First-principles data

CdIn3Ga8 (space group P-4m2) by r2SCAN meta-GGA => crystal density 6.737 g/cm^3, mean distance to the closest neighbouring atom 2.895 Å, unit-cell parameter a 5.483 Å, unit-cell edge length c 8.319 Å, average distance between In and its 16 nearest neighbours 3.336 Å, average distance between Cd and its 16 nearest neighbours 3.314 Å
triclinic CaAl2Ga2O7 (space group P-1, #2) by r2SCAN meta-GGA => crystal density 3.688 g/cm^3, mean distance to the closest neighbouring atom 1.811 Å, unit-cell parameter a 5.531 Å, lattice parameter b 7.875 Å, unit-cell edge length c 7.910 Å, average distance between Ga and its 4 nearest neighbours 1.845 Å
orthorhombic Sb2O3 (space group Fdd2, #43) by GGA-PBEsol => crystal density 4.111 g/cm^3, mean distance to the closest neighbouring atom 1.968 Å, unit-cell parameter a 4.898 Å, lattice parameter b 18.85 Å, unit-cell edge length c 10.21 Å, average Sb-site bond length (3 nearest neighbors) 1.971 Å; vs experiment: Sb2O3 (valentinite, Pccn): density = 5.8 g/cm³
tetragonal RhCu3Al4 (space group P4/mmm, #123) by r2SCAN meta-GGA => crystal density 6.404 g/cm^3, mean distance to the closest neighbouring atom 2.557 Å, unit-cell parameter a 2.991 Å, unit-cell edge length c 11.63 Å, average Rh-site bond length (14 nearest neighbors) 2.742 Å
orthorhombic MoAs2 (space group Cmc21, #36) by r2SCAN meta-GGA => crystal density 7.957 g/cm^3, mean distance to the closest neighbouring atom 2.466 Å, unit-cell parameter a 3.276 Å, lattice parameter b 11.77 Å, unit-cell edge length c 5.321 Å, shortest Mo nearest-neighbor distance 2.589 Å
TiRu5Si4 (space group P4/mmm) by r2SCAN meta-GGA => crystal density 8.659 g/cm^3, mean distance to the closest neighbouring atom 2.537 Å, unit-cell parameter a 2.948 Å, unit-cell edge length c 14.69 Å, average Ti-site bond length (14 nearest neighbors) 2.762 Å
Sc4ZrRh (space group P4/mmm) by r2SCAN meta-GGA => crystal density 4.689 g/cm^3, mean distance to the closest neighbouring atom 2.975 Å, unit-cell parameter a 3.257 Å, unit-cell edge length c 12.48 Å, avg. 1NN shell distance (Sc site) 3.208 Å
monoclinic BiTe2 (space group C2/m, #12) by r2SCAN+D3(BJ) => crystal density 7.314 g/cm^3, mean distance to the closest neighbouring atom 2.866 Å, unit-cell parameter a 18.34 Å, lattice parameter b 4.426 Å, unit-cell edge length c 13.22 Å, lattice angle β of the conventional cell 128.2 degrees
trigonal AlIn5P6 (space group P-31m, #162) by r2SCAN meta-GGA => crystal density 5.373 g/cm^3, mean distance to the closest neighbouring atom 2.675 Å, unit-cell parameter a 6.595 Å, unit-cell edge length c 6.457 Å, average distance between Al and its 6 nearest neighbours 2.621 Å, average distance between In and its 6 nearest neighbours 2.750 Å
rhombohedral In5Al2Sb3As4 (space group R3m, #160) by r2SCAN meta-GGA => crystal density 5.172 g/cm^3, mean distance to the closest neighbouring atom 2.635 Å, unit-cell parameter a 4.372 Å, unit-cell edge length c 75.22 Å, average Al-site bond length (4 nearest neighbors) 2.625 Å
orthorhombic MoBiAs (space group Cmc21, #36) by r2SCAN meta-GGA => crystal density 10.02 g/cm^3, mean distance to the closest neighbouring atom 2.630 Å, unit-cell parameter a 3.356 Å, lattice parameter b 12.73 Å, unit-cell edge length c 5.892 Å, average Bi-site bond length (5 nearest neighbors) 2.909 Å
tetragonal OF2 (space group I41/amd, #141), under 2 GPa pressure by HSE06+D3 => crystal density 2.109 g/cm^3
monoclinic ordered In0.5Ga0.5Sb0.25As0.75 (space group Cm, #8) by r2SCAN meta-GGA => crystal density 5.499 g/cm^3, mean distance to the closest neighbouring atom 2.528 Å, unit-cell parameter a 14.00 Å, lattice parameter b 4.245 Å, unit-cell edge length c 7.379 Å, lattice angle β of the conventional cell 99.68 degrees
Mg2HfRh4In (space group P4/mmm) by r2SCAN meta-GGA => crystal density 9.977 g/cm^3, mean distance to the closest neighbouring atom 2.726 Å, unit-cell parameter a 4.444 Å, unit-cell edge length c 6.351 Å, average Hf-site bond length (8 nearest neighbors) 2.721 Å
HfSSe (space group P-3m1) by r2SCAN+D3(BJ) => crystal density 6.744 g/cm^3, mean distance to the closest neighbouring atom 2.583 Å, unit-cell parameter a 3.689 Å, unit-cell edge length c 12.09 Å, average Hf-site bond length (6 nearest neighbors) 2.604 Å; vs experiment: a = 3.694 Å (CdI2 type)
omega-Zr (space group P6/mmm, #191) by r2SCAN meta-GGA => crystal density 6.547 g/cm^3, mean distance to the closest neighbouring atom 2.992 Å, unit-cell parameter a 5.039 Å, unit-cell edge length c 3.157 Å, avg. 1NN shell distance (Zr site) 3.217 Å; vs experiment: density = 6.59 g/cm³ (ω), a = 5.039, c = 3.136 Å (ω)
BaBePH (space group P3m1) by r2SCAN meta-GGA => crystal density 4.253 g/cm^3, mean distance to the closest neighbouring atom 1.926 Å, unit-cell parameter a 4.020 Å, unit-cell edge length c 4.975 Å, average Ba-site bond length (3 nearest neighbors) 2.451 Å
SnHgZn3S3Te2 (space group Cm) by HSE06 hybrid DFT => crystal density 5.491 g/cm^3, mean distance to the closest neighbouring atom 2.489 Å, unit-cell parameter a 13.17 Å, lattice parameter b 4.190 Å, unit-cell edge length c 10.81 Å, lattice angle β of the conventional cell 118.5 degrees
Mn2CdSi (space group P4/mmm) by GGA-PBEsol => crystal density 7.801 g/cm^3, mean distance to the closest neighbouring atom 2.510 Å, unit-cell parameter a 2.724 Å, unit-cell edge length c 7.181 Å, average Cd-site bond length (14 nearest neighbors) 2.918 Å
cubic K3TaTe4 (space group I-43m, #217) by r2SCAN meta-GGA => crystal density 4.250 g/cm^3, mean distance to the closest neighbouring atom 2.957 Å, unit-cell parameter a 8.581 Å, average Ta-site bond length (4 nearest neighbors) 2.627 Å
rhombohedral ZnSnSb2 (space group R3m, #160) by r2SCAN meta-GGA => crystal density 5.636 g/cm^3, mean distance to the closest neighbouring atom 2.699 Å, unit-cell parameter a 4.465 Å, unit-cell edge length c 21.89 Å, average Sb-site bond length (4 nearest neighbors) 2.755 Å; vs experiment: ZnSnSb2 (sphalerite, F-43m): density = 5.67 g/cm³
trigonal BaInSiH (space group P3m1, #156) by HSE06 hybrid DFT => crystal density 5.017 g/cm^3, mean distance to the closest neighbouring atom 2.304 Å, unit-cell parameter a 4.492 Å, unit-cell edge length c 5.328 Å, average Si-site bond length (3 nearest neighbors) 2.649 Å
cubic Mg3Al (space group Fm-3m, #225) by r2SCAN meta-GGA => crystal density 2.025 g/cm^3, mean distance to the closest neighbouring atom 2.985 Å, unit-cell parameter a 6.894 Å, average Mg-site bond length (8 nearest neighbors) 2.985 Å
Mo2BC (space group Amm2) by r2SCAN meta-GGA => crystal density 8.861 g/cm^3, mean distance to the closest neighbouring atom 2.040 Å, unit-cell parameter a 2.920 Å, lattice parameter b 3.415 Å, unit-cell edge length c 8.070 Å, average Mo-site bond length (7 nearest neighbors) 2.360 Å; vs experiment: Mo2BC (Cmcm): density = 8.74 g/cm³ (from unit cell)
rhombohedral Sc2Au2C (space group R-3m, #166) by r2SCAN meta-GGA => crystal density 9.599 g/cm^3, mean distance to the closest neighbouring atom 2.524 Å, unit-cell parameter a 3.332 Å, unit-cell edge length c 26.76 Å, average Au-site bond length (13 nearest neighbors) 3.129 Å
TeSbBr (space group P3m1) by r2SCAN+D3(BJ) => crystal density 5.494 g/cm^3, mean distance to the closest neighbouring atom 2.987 Å, unit-cell parameter a 4.180 Å, unit-cell edge length c 6.576 Å, average Sb-site bond length (6 nearest neighbors) 3.001 Å
BaSrLa2Au4Sn4 (space group C2/m) by GGA-PBEsol => crystal density 9.004 g/cm^3, mean distance to the closest neighbouring atom 2.956 Å, unit-cell parameter a 18.38 Å, lattice parameter b 4.792 Å, unit-cell edge length c 8.243 Å, lattice angle β of the conventional cell 116.2 degrees
Si2Te3S (space group C2) by r2SCAN meta-GGA => crystal density 4.117 g/cm^3, mean distance to the closest neighbouring atom 2.341 Å, unit-cell parameter a 11.20 Å, lattice parameter b 6.416 Å, unit-cell edge length c 6.165 Å, lattice angle β of the conventional cell 120.9 degrees
tetragonal FrRbK2OCl2 (space group I4mm, #107) by r2SCAN meta-GGA => crystal density 3.428 g/cm^3, mean distance to the closest neighbouring atom 2.863 Å, unit-cell parameter a 5.162 Å, unit-cell edge length c 17.22 Å, average Cl-site bond length (9 nearest neighbors) 3.560 Å
rhombohedral NbTe2 (space group R3m, #160) by r2SCAN+D3(BJ) => crystal density 7.168 g/cm^3, mean distance to the closest neighbouring atom 2.795 Å, unit-cell parameter a 3.684 Å, unit-cell edge length c 20.59 Å, average Te-site bond length (3 nearest neighbors) 2.796 Å; vs experiment: NbTe2 (C2/m): density = 7.62 g/cm³
orthorhombic Hf6ZnAg5 (space group Cmm2, #35) by r2SCAN meta-GGA => crystal density 12.12 g/cm^3, mean distance to the closest neighbouring atom 2.841 Å, unit-cell parameter a 4.812 Å, lattice parameter b 14.44 Å, unit-cell edge length c 6.607 Å, average Zn-site bond length (14 nearest neighbors) 3.073 Å
BaZnAsF (space group P4/nmm) by r2SCAN meta-GGA => crystal density 5.747 g/cm^3, mean distance to the closest neighbouring atom 2.607 Å, unit-cell parameter a 4.235 Å, unit-cell edge length c 9.559 Å, average Ba-site bond length (4 nearest neighbors) 2.631 Å; vs experiment: a = 4.235, c = 9.543 Å (powder XRD)